Calculated properties

rock-salt mercury(II) telluride (Fm-3m), at 4 GPa | hybrid DFT (HSE06) | average DOS within approximately ±0.2 eV of the Fermi level 0.438 states/eV per atom | mean Fermi velocity ⟨v_F⟩ 9.863 10⁵ m/s
C8H10N2 (P21/c), at 2 GPa | vdW-DF-cx | calculated direct band gap 5.801 eV
C18H10Cl2O2S2 (P-1), at 1 GPa | HSE06+D3 | calculated direct band gap 2.007 eV [experimental value: C18H10Cl2O2S2 (P-1) at ambient pressure: optical gap 2.08 eV (295 K, optical spectroscopy)]
Zr3Mn2Pd (P4/mmm) | MACE-MPA-0 (machine-learned potential) | single-crystal elastic constant C44 40.05 GPa | VRH Poisson's ratio 0.339 | longitudinal sound speed in the polycrystalline material 4.717 km s⁻¹ | transverse sound velocity v_t of the polycrystalline aggregate 2.330 km s⁻¹ | Debye temperature Θ_D from the average sound velocity 301.6 K
silver metasilicate (P212121), +0.75% biaxial strain in the (001) plane | DFT (PBEsol) | CBM effective mass 0.58 m_0
Cd2HgZnS4 (Pm) | DFT (LDA) | direction-averaged hole mass m_h (harmonic mean) 0.277 m_0
RhCo4Ga5 (P4/mmm), -1% uniaxial strain along [001] | DFT (PBEsol) | average DOS within approximately ±0.2 eV of the Fermi level 0.493 states/eV per atom | spin polarization P close to the Fermi level 21.43 % | maximum atom-resolved spin moment 0.225 μ_B | strain energy 0.529 meV per atom | uniaxial stress (+ tensile, − compressive) -1.756 GPa
La4PSbAs2 (Cmmm), -2.25% biaxial strain in the (001) plane | DFT (PBEsol) | cell volume per atom 28 Å^3/atom